Simulation summary

Formula; Symmetry; experiment; Functional; V/N [Å³ per atom]
orthorhombic GaSr3Sb3; Cmce, orthorhombic; GaSr3Sb3 (P21/c): volume 33.64 Å³/atom (diffraction); r²SCAN+rVV10; 33.8
tetragonal In2Pd4Sr; I4/mcm, tetragonal; -; r2SCAN; 20.2
monoclinic CaBa3P2Br2; Cm, monoclinic; -; r²SCAN+rVV10; 34.3
orthorhombic InHg5I; Imm2, orthorhombic; -; r2SCAN; 31.6
monoclinic PbNaCsS2; C2/m, monoclinic; -; r²SCAN+rVV10; 33.4
tetragonal Ga2ZnAg; P4/mmm, tetragonal; -; r2SCAN; 16.6
Sr3Mg3Zn8; Immm; -; r2SCAN; 21.9
ZnCo4S8; F-43m; -; r2SCAN; 16.4
trigonal FeMg2EuH8; P-3m1, trigonal; -; r2SCAN; 9.1
trigonal CoZnPbF6; P-31c, trigonal; -; r²SCAN+U; 14.5
hexagonal Zn3Ir2Hf3; P-62m, hexagonal; -; r2SCAN; 17.8
tetragonal Pt12RhNi3; P4/mmm, tetragonal; -; r2SCAN; 14.5
tetragonal SnAl2Y5; I4/mcm, tetragonal; -; r2SCAN; 27.5
orthorhombic Al2Pd8Mg; Immm, orthorhombic; -; r2SCAN; 15.1
monoclinic CrNaGeS3; P21/m, monoclinic; -; r²SCAN+rVV10; 19.8
hexagonal AlGaBa; P-6m2, hexagonal; -; r2SCAN; 29.9